Computed values

| formula | symmetry | functional | result | measured |
|---|---|---|---|---|
| Ba₂OTe | P4/nmm | HSE06 | calculated energy gap 2.65 eV | optical gap 2.93 eV (for light polarised perpendicular to c, at an unstated temperature, by optical absorption, on a thin flake of a single crystal) |
| CsYBeTe₃ | Cmcm | DD-r2SCANH with spin-orbit coupling | calculated energy gap 2.30 eV | - |
| MgHgSi₂As₄ | I-4 | AFQMC on cohesion (against r2SCAN) | change in cohesive energy on going from DFT to auxiliary-field QMC 0.04 eV/atom | - |
| Pb₄SeS₃ | R-3m | r²SCAN | crystal density 7.62 g cm⁻³; formation energy ΔE_cp relative to the most competing phases 4 meV per atom; cohesive energy per atom 3.50 eV/atom | - |
| TiNiAs | Pnma | r2SCAN+rVV10 | enthalpy of formation -0.86 eV/atom | - |
| TaVP | Pnma | r²SCAN | elastic shear modulus 126 GPa; Young's modulus (Y) 321 GPa | - |
| BaSrAl₄O₈ | P2₁ | r²SCAN | compression modulus 88 GPa | - |
| MgCdSi₂P₄ | I-4 | HSE06 | calculated min. direct gap 2.12 eV; calculated band gap including spin-orbit coupling 2.11 eV | - |